ULiCsF8 [I-4, tetragonal]
functional: r2SCAN meta-GGA
formation energy from the elements: -3.4 eV atom⁻¹

K2Mn3H4P4O12 [R-3m, rhombohedral]
functional: r2SCAN+U
conduction-band effective mass: 9.00 m₀

WCs2Br2F4 [I4/mmm, tetragonal]
functional: HSE06 hybrid DFT
largest absolute integrated magnetization in any W atomic sphere: 0.88 μ_B

Sr2NiGa3Ge4 [P-4m2]
functional: r2SCAN meta-GGA
Ni NQCC (absolute value): 6.19 MHz
highest-frequency Ni NQR line: 3.10 MHz

Ti6FeAl2 [P-62m]
functional: r2SCAN meta-GGA
average volume per atom: 16 Å3/atom

La3Mg4Pt4 [Immm]
functional: r2SCAN meta-GGA
electric field gradient V_zz at Mg: -0.64 ×10²¹ V/m²
η of the EFG at Mg: 0.57
Mg NQCC (absolute value): 3.07 MHz
highest-frequency Mg NQR line: 0.871 MHz

Y2FeSbO7 [Imma]
functional: r2SCAN+U
modulus of the Fe atomic spin moment with SO coupling: 4.01 μ_B

ZnPd4Ti5 [Pmmm, orthorhombic]
functional: r2SCAN meta-GGA
nearest-neighbour bond length d(Ti–Zn): 2.77 Å
nearest-neighbour bond length d(Ti–Pd): 2.78 Å

Mg3LaGe2 [C2/m, monoclinic]
functional: r2SCAN meta-GGA
La 5d partial density of states at the Fermi level per eV per La atom: 0.96
La 4f partial density of states at the Fermi level per eV per La atom: 0.11
Ge 4s partial density of states at the Fermi level per eV per Ge atom: 0.047
Ge 4p partial density of states at the Fermi level per eV per Ge atom: 0.23

NbNi2Pt6 [C2/m]
functional: r2SCAN meta-GGA
average Nb Bader charge: 1.70 e
average Ni Bader charge: 0.27 e
average Pt Bader charge: -0.37 e

V2CeRb3O8 [P-3m1, trigonal]
functional: r2SCAN+U shifted to the HSE06 gap
static refractive index n(0): 1.79
high-frequency dielectric constant: 3.20
n at 589 nm: 1.82
birefringence in the long-wavelength limit: 0.052
birefringence value (Δn) at λ = 589 nm: 0.054
photon energy at which the direct absorption coefficient reaches 1 μm⁻¹: 5.66 eV

Na2HgHF6 [Pnnm, orthorhombic]
functional: r2SCAN meta-GGA
c-axis hole effective mass: 10 m₀
m_h* along b: 27 m₀

W4PCl11 [P1]
functional: r2SCAN+U+rVV10
elastic stiffness constant C11: 19.7 GPa
elastic stiffness constant C12: 15.1 GPa
elastic stiffness constant C13: 9.7 GPa
elastic stiffness constant C22: 23.5 GPa
elastic stiffness constant C23: 11.5 GPa
elastic stiffness constant C33: 47.2 GPa

RhLa7Cl12 [R-3, rhombohedral]
functional: r2SCAN+rVV10
ΔE_hull: 119 meV/atom
cohesive energy: 4.87 eV atom⁻¹
theoretical density: 3.71 g/cm³

Ir2HgO6 [C2/m, monoclinic]
functional: r2SCAN meta-GGA
average volume per atom: 13 Å3/atom

pyrite platinum dinitride
functional: HSE06 hybrid DFT
calculated band gap E_g: 2.5 eV

CoZnTe3O8 [C2, monoclinic]
functional: r2SCAN+U
pressure coefficient of the band gap dE_g/dP: -99.2 meV/GPa
calculated hydrostatic deformation potential of the gap (dE_g/dlnV): 5.07 eV
calculated change in the smallest direct energy gap per unit volumetric strain: 5.09 eV
volume dependence of the magnetic moment, ∂ln m/∂ln V: 0.01
inverse volume compressibility: 51.2 GPa

MgAgAs [F-43m]
functional: r2SCAN meta-GGA
optical reflectivity R at 450 nm: 32 %
optical reflectivity R at 550 nm: 36 %
optical reflectivity R at 633 nm: 41 %
optical reflectivity R at 650 nm: 41 %

Mn5Si3 [I4/mcm, tetragonal]
functional: r2SCAN meta-GGA
average volume per atom: 13 Å3/atom
experiment: Mn5Si3 (P63/mcm): volume 12.44 Å³/atom (diffraction)

NpSc2K3S6 [C2/m, monoclinic]
functional: r2SCAN meta-GGA
S 3p electron count per atom (filled states): 4.9
sulfur 3p band centre (filled states only, valence band top at zero): -3.14 eV

Ce3In [Pm-3m]
functional: r2SCAN meta-GGA
magnetization: 0.47 T
Fermi-level spin polarization: 70 %

MnLaBaO4 [Pnma, orthorhombic]
functional: r2SCAN+U
calculated band gap E_g: 2.0 eV

Ni14PdCu [Amm2]
functional: r2SCAN meta-GGA
electric field gradient V_zz at Pd: -1.17 ×10²¹ V/m²
η of the EFG at Pd: 0.08
Pd NQCC (absolute value): 18.6 MHz
highest-frequency Pd NQR line: 5.58 MHz
electric field gradient V_zz at Cu: -1.38 ×10²¹ V/m²
η of the EFG at Cu: 0.29

AuPd4Y5 [P4/mmm, tetragonal]
functional: r2SCAN meta-GGA
L*: 74
CIE 1976 a* coordinate: 7
b* coordinate in CIELAB colour space: 19
CIE 1976 a,b chroma: 20